Relaxed structures from a DFT study of As on Se's site in GeSe2 (I-42d)

They can include metastable forms and reference structures, such as a clean host or a free molecule. Learned potentials proposed many of the starting structures, and made any amorphous part.

A periodic cell (AsGe16Se31, charge +1), relaxed in r2SCAN+rVV10:
48
Lattice="-11.5864 0 0 0 -11.5864 0 -5.7932 -5.7932 9.6418" pbc="T T T"
Ge -5.727 -5.818 0.1
Ge -0.198 -5.792 0.179
As -9.951 -9.363 0.673
Se -1.24 -1.178 1.137
Se -4.38 -10.181 1.206
Se -10.18 -4.362 1.177
Se -7.215 -1.511 1.184
Se -7.196 -7.233 1.296
Se -4.299 -4.362 1.284
Se -1.664 -7.116 1.433
Ge -11.542 -2.779 2.335
Ge -5.862 -8.825 2.442
Ge -11.615 -8.549 2.371
Ge -5.763 -2.894 2.447
Se -12.949 -10.198 3.504
Se -7.487 -10.202 3.496
Se -13.016 -4.211 3.517
Se -10.105 -13.007 3.619
Se -4.338 -12.989 3.625
Se -7.22 -4.326 3.646
Se -10.218 -7.186 3.728
Se -4.422 -7.476 3.781
Ge -8.684 -14.481 4.831
Ge -14.462 -14.44 4.789
Ge -14.412 -8.883 4.846
Ge -8.769 -8.696 4.825
Se -4.267 -4.383 5.94
Se -7.276 -12.992 6.013
Se -12.99 -7.347 5.962
Se -7.263 -7.299 6.008
Se -10.152 -4.35 6
Se -12.983 -13.134 6.124
Se -10.201 -10.138 6.066
Se -4.26 -10.313 6.164
Ge -14.407 -5.858 7.123
Ge -8.736 -11.58 7.231
Ge -8.717 -5.832 7.187
Ge -14.398 -11.764 7.378
Se -12.961 -16.017 8.345
Se -7.308 -15.891 8.303
Se -7.206 -10.166 8.399
Se -15.917 -7.172 8.37
Se -10.113 -13.038 8.486
Se -10.09 -7.288 8.46
Se -16.259 -13.304 8.59
Se -13.089 -10.241 8.585
Ge -17.217 -17.101 9.461
Ge -11.566 -5.862 9.624
